crystal & space group & system & functional & average volume per atom [Å3/atom] & lab value \\
\hline
cation-ordered rocksalt Li$_{3}$NbO$_{4}$ & - & - & r2SCAN+rVV10 & 9.2 & volume 9.30 Å³/atom (295 K, diffraction) \\
WC-type HfS & P-6m2 & - & DFT-r2SCAN & 17.1 & - \\
ZrCoP$_{2}$ & No. 129 & - & DFT-r2SCAN & 14.5 & - \\
β-Ni$_{3}$Sb & - & - & DFT-r2SCAN & 12.6 & Ni3Sb (Pmmn): volume 13.02 Å³/atom (diffraction) \\
LaAu$_{2}$Cd & No. 225 & - & DFT-PBE & 23.6 & - \\
YOS & No. 139 & - & r2SCAN+rVV10 & 17.6 & - \\
LuBi$_{2}$O$_{4}$Br & No. 123 & - & DFT-r2SCAN & 17.1 & volume 16.82 Å³/atom (diffraction) \\
Pb$_{2}$I$_{3}$Br & No. 11 & - & r2SCAN+rVV10 & 36.0 & - \\
Ti$_{3}$Si & No. 194 & - & DFT-r2SCAN & 15.4 & - \\
La3NpO8 & Cmc21 & - & DFT-r2SCAN & 14.8 & - \\
TaNbO$_{4}$Cl$_{2}$ & No. 11 & spin polarisation off & r2SCAN+rVV10 & 18.1 & - \\
NaAgSe & No. 129 & - & DFT-HSE06 & 22.0 & - \\
InTe & No. 194 & - & vdW-DF3-opt2 & 36.0 & InTe (Fm-3m): volume 29.22 Å³/atom (diffraction) \\
RhPdAl$_{2}$ & No. 225 & - & DFT-r2SCAN & 13.7 & - \\
CdTl6Sb & Fm-3m & - & DFT-r2SCAN & 29.4 & - \\
SrIn$_{4}$I$_{6}$ & No. 128 & - & r2SCAN+rVV10 & 38.4 & - \\